Computed values

ordered Ba₁.₅Sr₀.₅SiO₄ (space group P3̄m1, No. 164) was studied in r²SCAN, where its calculated energy gap equals 5.29 eV.
TlCaIO6 (space group P-31c) was studied in r2SCAN+SOC, where its r²SCAN bandgap including SOC equals 2.21 eV.
FeRh₄Ir (space group Pmmm, No. 47) was studied in r²SCAN, where its Fermi-level density of states g(EF) in the presence of SOC equals 1.24 per eV per atom and its E_coh (SOC) equals 5.38 eV atom⁻¹.
Hf₄AgIn (space group Cmmm, No. 65) was studied in r²SCAN, where its unscreened plasma energy of the conduction electrons equals 3.48 eV, its minimum unscreened plasma energy over polarizations equals 3.00 eV, its lowest plasmon energy equals 13.62 eV, its αs (opaque sample) equals 43 %, its T_vis of a 10 nm film equals 25 % and its hyperbolic window width equals 0.00 eV.
Within r2SCAN+rVV10, TiSiTe (space group P4/nmm, No. 129) is found to have a Fermi-level DOS projected onto Ti 3d orbitals (per eV per Ti atom) of 0.62, a Fermi-level DOS projected onto Si 3p orbitals (per eV per Si atom) of 0.13, a Fermi-level DOS projected onto Te 5s orbitals (per eV per Te atom) of 0.008 and a Fermi-level DOS projected onto Te 5p orbitals (per eV per Te atom) of 0.13.
hexagonal zinc thioindate (space group P6₃mc, No. 186) was studied in HSE, where its calculated energy gap equals 1.08 eV. In experiments on it, the band gap is 2.4 eV (hexagonal, powder, UV-vis diffuse reflectance).
LaMgAgZn (space group F-43m) was studied in r²SCAN, where its interband part of Im ε(ω) at a photon energy of 0.5 eV equals 48, its interband part of Im ε(ω) at a photon energy of 0.75 eV equals 34, its interband part of Im ε(ω) at a photon energy of 1 eV equals 27, its interband part of Im ε(ω) at a photon energy of 1.25 eV equals 24, its interband part of Im ε(ω) at a photon energy of 1.5 eV equals 31 and its interband part of Im ε(ω) at a photon energy of 2 eV equals 14.
Within r²SCAN, Sr2PtAu (space group P21/m) is found to have a worst-axis ρ0λ of 36.6 ×10⁻¹⁶ Ω m².
Within r²SCAN, RuIrPd₂ (space group R3m, No. 160) is found to have a spectral reflectance R(λ) at 450 nm of 70 %, a spectral reflectance R(λ) at 550 nm of 70 %, a spectral reflectance R(λ) at 633 nm of 71 % and a spectral reflectance R(λ) at 650 nm of 71 %.
Within r²SCAN, La5Ni2Ge5 (space group C2/m) is found to have a perceptual lightness L* of 74, a CIE 1976 a* coordinate of 0.00, a b* of 1 and a C* (CIELAB color) of 1.
ScCrNi₄ (space group F4̄3m, No. 216) was studied in r²SCAN, where its magnetic polarization J equals 0.87 T and its electron spin polarisation at εF equals -40 %.
Within r2SCAN+U shifted to the HSE06 gap, SmFeGe₂O₇ (space group P2₁/c, No. 14) (remark: 4f levels left out) is found to have a lowest photon energy with direct absorption coefficient α_dir ≥ 1 μm⁻¹ of 4.06 eV, a calculated onset energy in excess of the band gap Eg of 0.02 eV, a lowest photon energy with direct absorption coefficient α_dir ≥ 10 μm⁻¹ of 4.54 eV, a direct absorption coefficient at 589 nm of 0.00 per μm and an ideal solar cell efficiency η (thickness L = 0.5 μm, direct absorption) of 0.0 %.